Simulation summary

[DFT-PBE] VMnZnAl9 in P-6m2: net spin moment = 0.15 μB per atom
[r2SCAN+D3(BJ)] NbNBr in Pmn21, No. 31: V/N = 21.3 Å^3/atom
[GFN1-xTB (tight binding)] B20 CoSi in P213, +0.8% biaxial strain in the (111) plane: V/N = 11.6 Å^3/atom
[DFT-PBE] La2WMoN6 in Pmm2, No. 25, P = 10 GPa: V/N = 12.6 Å^3/atom
[DFT (r2SCAN)] cubic lead zirconium oxide in Pm-3m, No. 221: heat of formation = -2.71 eV/atom
[DFT (r2SCAN)] Ag3AsS3 in C2/c, -3% uniaxial strain along [001]: V/N = 21.6 Å^3/atom; vs measured: unstrained Ag3AsS3 (C2/c): volume 21.53 Å³/atom (diffraction)
[DFT (LDA)] WMoS2Se2 in P-6m2, at 8 GPa: lowest zone-centre optic mode frequency (negative when imaginary) = 52.64 cm-1
[DFT-PBE] NiZnSe2 in R-3m, No. 166: lowest zone-centre optic mode frequency (negative when imaginary) = 62.97 cm-1
[LAK] α′-Ag3In in Pm-3m: lowest zone-centre optic mode frequency (negative when imaginary) = 94.78 cm-1
[MACE-MPA-0 (machine-learned potential)] Fe3Co4Ni2Si3 in P-3m1, No. 164, ε_biax = +2% in the (0001) plane: V/N = 11.5 Å^3/atom
[SCAN] monoclinic tungsten diphosphide, uniaxial strain ∥ [010]: +1.6%: electronic density of states near the Fermi level (within about 0.2 eV) = 0.258 states/eV per atom
[MACE-MPA-0 (machine-learned potential)] TiTaMoCo9 in P4mm, No. 99: elastic stiffness c44 = 144.2 GPa
[DFT-PBEsol] silver monoxide in P21/c, No. 14: V/N = 13.3 Å^3/atom; vs measured: volume 13.33 Å³/atom (diffraction)
[DFT (r2SCAN)] Zr4Al3C6 in P63/mmc, No. 194: cell length a = 3.348 Å, lattice parameter c = 33.04 Å, density = 5.363 g/cm³, average distance from each atom to its closest neighbor = 2.169 Å, min. Al–1NN distance = 1.933 Å, longest Al–neighbour distance in the first coordination sphere = 2.052 Å
[DFT (LDA)] MoReSe4, sheet: electronic density of states near the Fermi level (within about 0.2 eV) = 0.480 states/eV per atom
[hybrid DFT (HSE06)] Al5P4As in I-4: theoretical VBM–CBM gap = 2.25 eV
[GFN1-xTB (tight binding)] SnSi11 in C222, +1.6% biaxial strain in the (001) plane, other dimensions held: electronic density of states near the Fermi level (within about 0.4 eV) = 0.517 states/eV per atom, total energy per atom referenced to zero strain = 7.364 meV per atom, average in-plane stress (σ_xx + σ_yy)/2 (tensile > 0) = 4.109 GPa
[MACE-MPA-0 (machine-learned potential)] PtNiSi in Pm, No. 6: V/N = 13.1 Å^3/atom
[DFT-PBEsol] BaReSbBi in I4/mmm, No. 139: V/N = 28.1 Å^3/atom
[hybrid DFT (HSE06)] manganese silicon nitride in Pna21, No. 33, ferromagnetic configuration: theoretical VBM–CBM gap = 2.94 eV; vs measured: MnSiN2 (Pna21): band gap 3.5 eV (powder, diffuse reflectance)
[DFT-PBE] InAl5P6 in P31m, No. 157 (remark: without LO-TO splitting): top zone-centre optical mode = 435 cm-1
[rev-vdW-DF2] WSnTe4 in P3m1, at 4.5 GPa: V/N = 25.6 Å^3/atom
[DFT-PBEsol] NiFe in C2/m, +1.5% biaxial strain in the (100) plane: theoretical VBM–CBM gap = 0.00 eV
[DFT-PBEsol] Ti3CN2 in C2/m: cell length a = 15.56 Å, b lattice parameter = 2.996 Å, lattice parameter c = 5.185 Å, density = 5.353 g/cm³, average distance from each atom to its closest neighbor = 2.107 Å, conventional unit-cell parameter β = 109.5 degrees